First-principles data

compound & space group & case & method & remark & result & measured \\
\hline
AlGaO3 & R3c & -2% biaxial strain in the (11-20) plane & DFT-PBEsol & - & static dielectric constant 12 & - \\
K2TaNbO6 & P4/mmm & +1.2% shear strain between [100] and [001] & PET-OMat-S (machine-learned potential) & - & energy relative to the unstrained cell 0.550 meV/atom; shear stress 1.107 GPa & - \\
KNaTa2S6 & P4/mmm & - & DFT-PBEsol & doubtful & density of states within about 0.2 eV of the Fermi level 0.304 states/eV per atom & - \\
CdHgAsI & No. 156 & - & PBE+D3(BJ) & - & volume 34 Å³/atom & - \\
PrFe$_{2}$GaBi & No. 107 & - & DFT (LDA) & - & density 9.540 g/cm³; mean distance to the nearest neighbour 2.520 Å; lattice constant a 4.130 Å; lattice constant c 10.84 Å; mean distance from the Bi site to its 4 nearest neighbours 2.542 Å & - \\
CdPSe$_{3}$ & No. 148 & biaxially strained by +2% in the (0001) plane, cell otherwise fixed & r2SCAN+D3(BJ) & - & energy relative to the unstrained cell 6.388 meV/atom; mean in-plane stress, positive in tension 2.158 GPa & - \\
BaAl$_{2}$HfO$_{6}$ & No. 155 & at 4.5 GPa & DFT-PBE & doubtful & hole mass (harmonic mean over directions) 1.064 m_e & - \\
CdAl$_{2}$S$_{4}$ (cadmium thioaluminate) & No. 227 & at the lattice parameters of ZnAl$_{2}$S$_{4}$ & HSE06@PBE & - & calculated smallest direct gap 3.538 eV & unstrained CdAl2S4 (tetragonal, I-4): band gap 4.2 eV (approximate) \\
Sr2FeTaO6 & P4/mmm & +0.8% uniaxial strain along [100] & DFT-PBEsol & - & magnetic moment 0.3 μB/atom & - \\
VSn2S3Se3 & P3m1 & - & PBE+D3(BJ) & - & volume 22 Å³/atom & - \\
SnPtS$_{2}$Se$_{2}$ & No. 12 & - & rVV10 & - & shear modulus (Hill average) 21.19 GPa; Young's modulus (Hill average) 53.53 GPa; Poisson's ratio (Hill average) 0.263 & - \\
GaSe (gallium(II) selenide) & - & nanosheet & vdW-DF2 & - & lowest optical phonon at the zone centre (negative if imaginary) 53.59 cm⁻¹ & - \\
OsMnCoSi & No. 216 & - & DFT-PBEsol & - & density 11.58 g/cm³; mean distance to the nearest neighbour 2.492 Å; lattice constant a 5.754 Å; mean distance from the Os site to its 8 nearest neighbours 2.492 Å & - \\
YSc3O6 & R3 & +2.4% uniaxial strain along [0001], other dimensions held & DFT-PBEsol & - & electron effective mass 1.54 m_e & - \\
antifluorite beryllium carbide & - & - & DFT-PBEsol & - & volume 7 Å³/atom & volume 6.77 Å³/atom (diffraction) \\
GaP (gallium(III) phosphide) & No. 166 & - & DFT (LDA) & doubtful: it includes the strain energy of another functional's geometry & energy relative to the zinc blende structure 127.0 meV/atom & - \\
In2PAs & R3m & +1% uniaxial strain along [11-20] & LAK & - & energy relative to the unstrained cell 0.775 meV/atom; uniaxial stress, positive in tension 0.856 GPa & - \\
MnZn$_{2}$SiO$_{5}$ & No. 129 & - & PBE+U & - & magnetic moment 0.6 μB/atom & - \\
Sn$_{3}$GeSi$_{2}$N$_{8}$ & No. 6 & (100) in-plane biaxial strain of +2% & DFT-PBE & - & calculated band gap 0.9 eV & - \\
fcc antimony & - & - & DFT-r2SCAN & - & density of states within about 0.2 eV of the Fermi level 0.681 states/eV per atom; mean Fermi velocity 14.18 10⁵ m/s & - \\
Be2GaN2Cl & P-6m2 & - & DFT-PBE & - & density 4.130 g/cm³; mean distance to the nearest neighbour 1.915 Å; lattice constant a 2.945 Å; lattice constant c 8.094 Å; mean distance from the Ga site to its 6 nearest neighbours 2.192 Å & - \\
MnBiSbTe$_{4}$ & - & nanosheet & HSEsol & - & electron affinity 4.1 eV & - \\
ScAlN$_{2}$ & No. 156 & at 15 GPa & DFT-PBEsol & doubtful & static dielectric constant 37 & - \\
cementite-type Pd$_{3}$P & - & ε_[010] = +1.6%, uniaxial & DFT (LDA) & - & density of states within about 0.4 eV of the Fermi level 0.389 states/eV per atom & - \\
TiMoSe$_{2}$Te$_{2}$ & No. 6 & at 1 GPa & DFT (LDA) & - & volume 22 Å³/atom & - \\
WMo & No. 65 & biaxially strained by +4.5% in the (010) plane, cell otherwise fixed & DFT (LDA) & - & mean distance to the nearest neighbour 2.749 Å; shortest distance from Mo to its first shell of neighbours 2.749 Å; longest distance from Mo to its first shell of neighbours 2.835 Å & - \\
In5Ga2SbAs6 & R3m & - & PET-OMAD-S (machine-learned potential) & - & formation energy -0.2 eV/atom & - \\
LaYH$_{6}$O$_{6}$ & No. 174 & - & LAK & - & hole mass (harmonic mean over directions) 1.113 m_e & - \\
InGaSe$_{2}$ & No. 186 & (0001) in-plane biaxial strain of -1% & PBE+D3(BJ) & - & volume 26 Å³/atom & - \\
Zn2STe & R3m & +2.25% uniaxial strain along [0001], other dimensions held & DFT-r2SCAN & - & lowest optical phonon at the zone centre (negative if imaginary) 57.19 cm⁻¹ & - \\
LuYO3 & P3m1 & at 10 GPa & DFT-r2SCAN & doubtful & calculated smallest direct gap 5.559 eV & - \\
Ni$_{3}$Al$_{4}$ & No. 12 & (100) in-plane biaxial strain of -1.2% & EAM (force field) & - & volume 14 Å³/atom & - \\